Calculated properties

Task: estimate the DFT-LDA result for the neutral point defect Se_{Mo} in MoWSe4 (space group Pmmn) (24-atom cell) (remark: doubtful: the moment doesn't fit the electron count, so bands are partly filled on this k-mesh).
Answer: M_tot per cell 0.592 μ_B and highest spin magnetic moment among all atomic sites 0.164 μ_B

Task: estimate the DFT (r2SCAN) result for the (111) surface of cubic K2PtBr6 (space group Fm-3m) (18.3 Å film).
Answer: calculated minimum vertical band gap 1.491 eV

Task: estimate the DFT (PBE) result for the point defect Ga_{Si} (site 2 of 4) in type-VIII clathrate silicon (1 in 46).
Answer: M_tot per cell 0.999 μ_B and highest spin magnetic moment among all atomic sites 0.088 μ_B

Task: estimate the DFT (PBE) result for the (110) surface plane of CoFe4 (space group I4/m) (9.0 Å film).
Answer: D(E) averaged from about 0.2 eV below to about 0.2 eV above EF 0.771 states/eV per atom, spin polarisation near the Fermi level -48.31 % and highest spin magnetic moment among all atomic sites 2.919 μ_B

Task: estimate the PBE+D3(BJ) result for NbSSe (space group R3m).
Answer: atomic volume 19.7 Å³/atom

Task: estimate the hybrid DFT (HSE06) result for the (110) surface plane of AlInN2 (space group I-42d) (6.6 Å film).
Answer: valence band maximum below the vacuum level 5.97 eV

Q: What does DFT (PBEsol) give for SnWTe4 (space group Imma)?
A: The atomic volume is 30.8 Å³/atom.

Q: What does DFT (PBEsol) give for CuGaSSe (space group Cc)?
A: The conduction-band effective mass is 0.08 m_0.

Task: estimate the DFT (PBE) result for AlInO3 (space group R3c).
Answer: atomic volume 10.6 Å³/atom

Task: estimate the hybrid DFT (HSE06) result for the (11-20) surface of In2PAs (space group R3m) (10.6 Å film).
Answer: valence band maximum below the vacuum level 5.41 eV

Task: estimate the HSEsol result for the (010) surface plane of indium monotelluride (space group C2/m) (6.7 Å film) (remark: doubtful: the step to a band edge, which was taken from another method's bands, may not hold here).
Answer: calculated band-gap energy 0.63 eV
In the lab, bulk InTe (tetragonal TlSe-type, I4/mcm) shows a band gap of 0.4 eV (77 K, scanning tunnelling spectroscopy).

Q: What does DFT (PBE) give for the (010) surface of Sb4Se3Te3 (space group C2/m) (4.1 Å film)?
A: The mean NN distance is 2.665 Å, the vertical distance between the film's topmost and bottommost nuclei is 5.103 Å and the minimum nearest-neighbour distance is 2.570 Å.

Task: estimate the DFT (PBEsol) result for the neutral point defect V_{Si} (next to 4 Sn) in Sn2SiGe3 (space group P3m1) (36-atom cell) (remark: doubtful).
Answer: M_tot per cell 0.170 μ_B and highest spin magnetic moment among all atomic sites 0.015 μ_B

Q: What does HSE06@PBE give for the (11-20) surface plane of wurtzite SiGe (3.9 Å film, hydrogen-capped)?
A: The electron affinity is 2.17 eV.

Task: estimate the DFT (PBEsol) result for the (110) surface of galena (PbS) (space group Fm-3m) (16.7 Å film).
Answer: electron affinity 3.75 eV
In the lab, PbS (Fm-3m) shows an electron affinity of 4.6 eV (300 K).

Q: What does DFT (r2SCAN) give for Ta3NbSe8 (space group C2/m)?
A: The ΔEf is -0.75 eV/atom.

Q: What does DFT-LDA give for the (010) surface plane of Ge2SiN4 (space group P21/m) (6.1 Å film)?
A: The calculated band-gap energy is 1.26 eV.

Task: estimate the DFT (PBEsol) result for AgNi (space group R-3m) (remark: doubtful).
Answer: D(E) averaged from about 0.2 eV below to about 0.2 eV above EF 1.020 states/eV per atom

Task: estimate the DFT (PBE) result for ZnPt3SO5 (space group Pm).
Answer: conduction-band effective mass 0.60 m_0

Task: estimate the DFT (PBEsol) result for Nb3SbO10 (space group Cm).
Answer: mean Sb–neighbor distance (6 nearest neighbors) 1.999 Å and mean Nb–neighbor distance (6 nearest neighbors) 2.007 Å

Q: What does rSCAN give for the (0001) surface of WMo3 (space group R-3m) (5.4 Å film)?
A: The D(E) averaged from about 0.2 eV below to about 0.2 eV above EF is 1.069 states/eV per atom.

Task: estimate the PBE+D3(BJ) result for the point defect In_{Sn} in a sheet of stannous oxide (12.5% In).
Answer: E_vac − EF 4.50 eV

Q: What does DFT (PBE) give for Lu substituting for Zr (site 1 of 2) in a sheet of HfZr2TaS8 (1 in 4)?
A: The D(E) averaged from about 0.4 eV below to about 0.4 eV above EF is 0.193 states/eV per atom.

Task: estimate the PET-OMat-S (machine-learned potential) result for Pd3Co5N2 (space group I4/mmm).
Answer: ΔEf 0.05 eV/atom

Task: estimate the DFT (PBEsol) result for a neutral Cu-on-Ru antisite (site 5 of 5) in Ta6NbRu5Cu2 (space group Pm) (28-atom cell).
Answer: D(E) averaged from about 0.4 eV below to about 0.4 eV above EF 0.677 states/eV per atom

Task: estimate the RPBE result for the (110) surface plane of Ni3Fe4 (space group C2/m) (7.9 Å film).
Answer: D(E) averaged from about 0.2 eV below to about 0.2 eV above EF 1.023 states/eV per atom, spin polarisation near the Fermi level -67.69 % and highest spin magnetic moment among all atomic sites 2.834 μ_B

Task: estimate the RPBE result for Ge4Te3S (space group Pm-3m).
Answer: B0 47 GPa

Q: What does DFT (r2SCAN) give for TaTiC2 (space group R-3m)?
A: The lattice parameter along the a axis is 3.118 Å and the unit cell dimension c is 15.23 Å.

Task: estimate the DFT (PBEsol) result for NiFe2C (space group Cc).
Answer: total magnetic moment per atom 0.85 Bohr magnetons per atom

Task: estimate the DFT (PBE) result for a thin (110)-oriented layer of AgSe (about 10 Å thick, with Br for the outermost Se).
Answer: D(E) averaged from about 0.2 eV below to about 0.2 eV above EF 0.767 states/eV per atom

Q: What does SevenNet-0 (machine-learned potential) give for the point defect Bi_{Te} in Pb2STe (space group R-3m) (1 in 7)?
A: The substitution energy is 1.23 eV.

Q: What does RPBE give for CsKH2F4 (space group I422) (remark: doubtful: the cell and its end members may not have kept one structure)?
A: The mixing enthalpy with respect to I4/mcm KHF2 and I4/mcm CsHF2 is 19.97 meV/atom.